{"compound": "X2-Lu2SiO5", "method": "HSE", "computed band gap [eV]": 6.25, "experiment": "optical gap 6.6 eV (8 K)"}